CoLuB$_{4}$ (space group Pbam)
functional: r²SCAN
formation enthalpy: -0.6 eV per atom

Cd$_{3}$CaO$_{4}$ (space group Cmmm)
functional: HSE06
remark: or more
minimum vertical separation between the two lowest conduction bands near the CBM (HSE06): 3 eV

NbAs2 (space group C2/m)
functional: r²SCAN
shear elastic modulus: 97 GPa
Young's modulus: 235 GPa

K$_{3}$OCl (space group Pnma), (001)-oriented surface
functional: r2SCAN+rVV10
remark: perhaps lowered by a distortion
surface energy: 0.3 J m⁻²

GeSiS$_{4}$ (space group P2$_{1}$/c)
functional: r²SCAN
crystal density: 2.43 g/cm3
energy above the lowest-energy combination of other phases: 8 meV atom⁻¹
cohesive energy: 3.97 eV per atom

ZrCl$_{4}$ (zirconium(IV) chloride) (space group Pca2$_{1}$)
functional: HSE06
calculated band gap E$_{g}$: 4.8 eV

Cu$_{2}$Pt$_{3}$Sr (space group P6/mmm)
functional: GGA-PBEsol
atomic volume: 17 Å³ per atom

GaCdAgTe$_{3}$ (space group Cm)
functional: HSE06
calculated minimum direct band gap: 0.75 eV

GaPd$_{4}$La$_{2}$Ge$_{3}$ (space group P4mm), (001)-oriented surface
functional: the study of a molecule's splitting in DFT (r2SCAN, on a path from the gas that only a learned potential relaxed)
remark: on the La side of (001)
r2SCAN activation energy for H$_{2}$S dissociation from the gas phase: 0.00 eV

FeGa$_{2}$P$_{3}$O$_{12}$ (space group C2), Va$_\text{O}^{0}$ defect, O-rich growth conditions
functional: r2SCAN+U
defect formation enthalpy ΔH$_{f}$: 4.3 eV

AuInO2 (space group P63/mmc)
functional: r²SCAN
atomic volume: 15 Å³ per atom

CaNi5As2 (space group Immm)
functional: r²SCAN
crystal density: 7.21 g/cm3
energy above the lowest-energy combination of other phases: 69 meV atom⁻¹
cohesive energy: 4.30 eV per atom
DOS at the Fermi level: 0.65 per eV per atom

NiTiGe (space group Pnma), (013)-oriented surface, nonmagnetic calculation
functional: r²SCAN
work function Φ: 4.5 eV

Y8Al7CrO24 (space group P-1)
functional: r2SCAN0
remark: the magnetic order is undecided
maximum on-site magnetic moment: 2.41 μ_B
net magnetization: 0.09 T
E(lowest non-FM order) − E(FM): 0.0 meV per magnetic atom

LuBiB$_{2}$O$_{6}$ (space group R-3), (10-14)-oriented surface
functional: r²SCAN
ionization potential: 6.2 eV

Ag2ZnSnSe2S2 (space group C2)
functional: HSE06
calculated band gap E$_{g}$: 1.0 eV

CaZr4O9 (space group C2/m)
functional: HSE06
remark: or more
maximum eigenvalue of the electron effective mass tensor at the HSE06 level: 50 m0

Ag$_{32}$Y$_{31}$La (space group Im-3m), temperature: 1200
functional: PET-MAD, by classical dynamics
average linear CTE (300–1200 K, MD with a universal MLIP): 15.8 ppm/K

Al$_{2}$Se$_{3}$ (aluminium selenide) (space group Cc)
functional: r²SCAN
atomic volume: 25 Å³ per atom
observed: volume = 24.63 Å³/atom (diffraction)

HfSb (space group P213)
functional: r2SCAN+rVV10
net spin moment: 0.0 μB per atom

AgCuSe2 (space group P42/ncm)
functional: r²SCAN
atomic volume: 26 Å³ per atom

MoBaSiO$_{6}$ (space group Fddd), (111)-oriented surface
functional: r²SCAN
surface energy: 0.6 J m⁻²

Cd$_{2}$MgO$_{3}$ (space group Cmc2$_{1}$), (010)-oriented surface
functional: r²SCAN
surface energy: 1.1 J m⁻²

Pt$_{15}$MgSi$_{8}$ (space group I-4m2)
functional: r²SCAN
net spin moment: 0.0 μB per atom